Computed values

compound  space group  case  theory  atomic volume [Å³ per atom]  experiment
K10Cd4Si4O17  R3c  -  r2SCAN+rVV10  16  -
NaCs2P3O9  R3  -  r2SCAN  17  -
In5S6  P-3m1  -  r2SCAN  25  -
ZnMnTi2O6  R32  -  r2SCAN+U  10  -
TaLaSi2N4S  P-6c2  -  r2SCAN  15  -
lithium nickel oxide LiNi2O4  I4_1/amd  -  r2SCAN+U  9  -
TiPd5Au2  P4/mmm  -  r2SCAN  15  -
IrPTe  Pca2_1  -  HSE06  18  -
lanthanum tantalum oxide LaTa7O19  P-6c2  -  r2SCAN  13  -
Li-Be compound LiBe6  R-3  -  r2SCAN  9  -
Mn-Ni compound Mn5Ni  Amm2  -  r2SCAN  13  -
lithium zirconium sulfide Li4Zr3S8  R-3m  -  r2SCAN  20  -
Ag2BaGeS4  I-42m  -  HSE06  24  volume 23.36 Å³/atom (diffraction)
samarium nickel arsenide Sm6Ni15As10  P6_3/m  -  r2SCAN+rVV10  15  -
LiAl2PN4  Pmn21  -  HSE06  10  -
sodium palladium hydride Na2PdH6  Fm-3m  -  r2SCAN+rVV10  10  -
calcium lead selenide CaPbSe2  P4/mmm  -  r2SCAN+rVV10  28  -
lithium magnesium copper germanide Li7MgCu4Ge4  P-43m  -  r2SCAN+rVV10  13  -
Cu3AsO4  Pc  spin polarisation off  r2SCAN+U  12  -
MoTaCN  P3m1  -  r2SCAN  11  -
scandium rhenium boride ScReB4  Pbam  -  r2SCAN  10  -
NaLiMg2Al(PO4)3  Iba2  -  r2SCAN  10  -
Mg31ZnO32  P4/mmm  -  r2SCAN  9  -
terbium indium fluoride TbInF4  Pmc2_1  -  r2SCAN  16  -
copper oxide CuO  P2/m  -  r2SCAN+U  11  CuO (C2/c): volume 10.13 Å³/atom (diffraction)
bismuth cadmium oxide BiCdO3  R3  -  r2SCAN  14  -
HfTaC2  R-3m  -  PBEsol  12  -
ScTe2  P-3m1  -  r2SCAN  31  -
beryllium aluminum oxide Be2Al2O5  Pna2_1  -  r2SCAN  10  -
Al2Li2Sb2O9  P-3c1  spin polarisation off  r2SCAN  10  -
Nb2GeSi2As  P4mm  -  PBEsol  16  -
Al2MgSiN4  Cmc2_1  -  r2SCAN+rVV10  10  -